1. BaAg$_{2}$SnS$_{4}$ (I222, orthorhombic): MACE-MPA-0 (machine-learned potential) (remark: without LO-TO splitting) highest zone-center phonon 322 cm⁻¹
2. orthorhombic Sb$_{2}$Se$_{3}$ (Pnma, orthorhombic), under uniaxial strain of -2% in the [001] direction: HSE06+D3 (remark: without LO-TO splitting) highest zone-center phonon 240 cm⁻¹; vs expt.: Sb2Se3 (Pnma): highest zone-centre phonon 213 cm⁻¹ (at 300 K, by Raman spectroscopy, on a single crystal)
3. In$_{2}$Ga$_{2}$N$_{3}$Sb (R3m, rhombohedral): r2SCAN meta-GGA (remark: without LO-TO splitting) highest zone-center phonon 620 cm⁻¹
4. MgGeN2 (R-3m): PET-OMAD-S (machine-learned potential) (remark: without LO-TO splitting) highest zone-center phonon 675 cm⁻¹
5. MoP2 (Cmc21), -1% biaxial strain in the (100) plane: PET-MAD-S 1.6 (machine-learned potential) (remark: without LO-TO splitting) highest zone-center phonon 497 cm⁻¹
6. Na$_{2}$HgS$_{2}$ (I4/mmm, tetragonal): DFT (PBEsol) (remark: without LO-TO splitting) highest zone-center phonon 371 cm⁻¹
7. PdCu$_{4}$Sb (F-43m, cubic), pressure: 8 GPa: HSE06 hybrid DFT (remark: without LO-TO splitting) highest zone-center phonon 351 cm⁻¹
8. D022 MoNi3 (I4/mmm): DFT (PBEsol) (remark: without LO-TO splitting) highest zone-center phonon 264 cm⁻¹
9. Mg$_{2}$Cd$_{4}$S$_{3}$Se$_{3}$ (P3m1, trigonal), (0001)-plane biaxial strain: +2%, cell clamped out of plane: DFT (PBEsol) (remark: without LO-TO splitting) highest zone-center phonon 342 cm⁻¹
10. TaMoCN (Pmm2): DFT (PBEsol) (remark: without LO-TO splitting) highest zone-center phonon 684 cm⁻¹
11. rutile HfO$_{2}$, pressure: 2.5 GPa: PET-OMat-S (machine-learned potential) (remark: without LO-TO splitting) highest zone-center phonon 789 cm⁻¹; vs expt.: HfO2 (monoclinic, P21/c) at ambient pressure: highest zone-centre phonon 774 cm⁻¹ (highest Raman-active mode, Raman spectroscopy)
12. ordered ZnIn$_{0.5}$Ga$_{1.5}$O$_{4}$ (R-3m, rhombohedral): DFT (PBEsol) (remark: without LO-TO splitting) highest zone-center phonon 650 cm⁻¹